DFT results

BLYP run on hexagonal LiIO3 finished: cell volume per atom = 15 A^3/atom [experiment: volume 13.44 Å³/atom (diffraction)]
optB88-vdW run on cubic SrGeO3 finished: cell parameter a = 3.839 angstrom
PBE+D3 run on RhCeAs [Pnma] finished: local spin moment on Ce = 0.00 μ_B
HSEsol run on inverse spinel Fe2NiO4 [Imma] finished: computed minimum direct energy gap = 2.93 eV